* orthorhombic Co2 Hf5 Sb1 (Fmmm, No. 69), Sc substitutional on Hf (ScHf) (3-fold site), sublattice concentration 1/20: DFT-PBEsol (remark: doubtful: it relaxed to a cell whose proportions differ from the given one's by over 8%) mean density of states in a window of roughly ±0.4 eV centred on EF 1.058 states/eV per atom
* cubic Bi1 Ru2 Sc1(110) surface (Fm-3m, No. 225), film thickness 4.5 Å: DFT (LDA) mean density of states in a window of roughly ±0.2 eV centred on EF 0.997 states/eV per atom
* tetragonal Au1 Pd1 Sn1(110) surface (I4mm, No. 107), film thickness 15.0 Å: DFT-r2SCAN ⟨dNN⟩ 2.768 Å, film thickness measured between the outermost atomic centers 13.12 Å, smallest interatomic separation 2.701 Å
* Co3TlInO8 (Cm): DFT-HSE06 formation energy -1.14 eV atom⁻¹
* orthorhombic Pt3 Ru5 (Cmm2, No. 35), neutral missing Pt atom (VPt) (site 2 of 2), supercell of 32 atoms, under ruthenium-rich conditions: SevenNet-l3i5 (machine-learned potential) formation energy E_f 1.32 eV
* O′3-type Na3SbCo2O6: HISS largest local spin magnetic moment μ_spin 2.704 μB; vs measured: ordered moment 1.79 μB (for Co, 1.5 K, neutron powder diffraction)
* orthorhombic Li2 Se3 Si1 (Cmc21, No. 36): DFT (LDA) (remark: doubtful) directional harmonic mean hole mass ⟨1/mh*⟩⁻¹ 0.502 mₑ
* PtAg2 (P2/m), (100) surface, 6.9 Å film: DFT-HSE06 calculated band gap Eg 0.00 eV
* monoclinic ZnWO4, Sn substitutional on W (SnW), sublattice concentration 1/4: DFT-PBEsol calculated maximum gap around the Fermi energy 2.704 eV, calculated energy separation between the highest filled and lowest empty states 0.000 eV
* tetragonal In2 Se5 (I4/m, No. 87): PBEsol+D3(BJ) calculated maximum gap around the Fermi energy 1.276 eV, calculated energy separation between the highest filled and lowest empty states 1.276 eV
* Pd2Co2Ni2Si3 (Amm2): SevenNet-0 (machine-learned potential) formation energy -0.58 eV atom⁻¹
* tetragonal Ba2 Ir1 O4 (I4/mmm, No. 139), Se substitutional on O (SeO) (next to 1 Ir), sublattice concentration 1/20: DFT-HSE06 energy of substitution 2.65 eV
* tetragonal Fe1 Ru1 Ti6(100) surface (I4/mmm, No. 139), film thickness 8.5 Å: DFT-HSE06 work function φ 4.08 eV
* trigonal Bi2 K3 Na3 (P3m1, No. 156): DFT-r2SCAN directional harmonic mean hole mass ⟨1/mh*⟩⁻¹ 0.558 mₑ
* hexagonal Ir1 Ru3(10-10) surface (P63/mmc, No. 194), film thickness 9.3 Å: HISS (remark: doubtful: it includes the strain energy of another functional's geometry) γ_surf 3.48 J/m²
* tetragonal Cl2 Cs1 F2 K1 (I4mm, No. 107), neutral missing Cs atom (VCs), 30-atom supercell: HISS calculated maximum gap around the Fermi energy 5.339 eV, calculated energy separation between the highest filled and lowest empty states 0.000 eV, net spin magnetisation per cell 1 μB, largest local spin magnetic moment μ_spin 0.143 μB
* monoclinic Al1 In1 N3 Sc1 (C2/c, No. 15): DFT-r2SCAN calculated band gap Eg 2.35 eV
* Cr3Pd2, (110) film, about 8 Å thick, with V for the outermost Cr: vdW-DF-C09 work function φ 4.65 eV
* hexagonal Ga1 N2 Zr3 (P63/mmc, No. 194), As substitutional on N (AsN), sublattice concentration 1/12: SOGGA mean density of states in a window of roughly ±0.4 eV centred on EF 0.416 states/eV per atom
* tetragonal Fe1 Mo1 Ni1 Pt1(100) surface (I-4m2, No. 119), film thickness 7.2 Å: DFT-r2SCAN (remark: doubtful) net magnetic moment μ 0.63 μB per atom
* matlockite-type GdOCl, S substitutional on Cl (SCl), sublattice concentration 1/8: SOGGA net spin magnetisation per cell 57 μB, largest local spin magnetic moment μ_spin 6.788 μB
* MgCo6GaC2 (Fm-3m), neutral Ga vacancy, 40-atom cell: DFT-PBEsol mean density of states in a window of roughly ±0.4 eV centred on EF 0.920 states/eV per atom, electron spin polarization in an energy window around EF -23.16 %, net spin magnetisation per cell 7.081 μB, largest local spin magnetic moment μ_spin 0.357 μB
* rhombohedral Ge4 S2 Se3 Sn1(11-20) surface (R3m, No. 160), film thickness 7.8 Å: HISS (remark: doubtful: the cells may differ in a second way, such as a distortion that only some of them made, so their differences needn't come from the stated change) calculated minimum vertical band gap 1.539 eV
* triclinic N2 Zr5 (P-1, No. 2): DFT-r2SCAN a 5.532 Å, cell length b 6.240 Å, lattice constant c 7.759 Å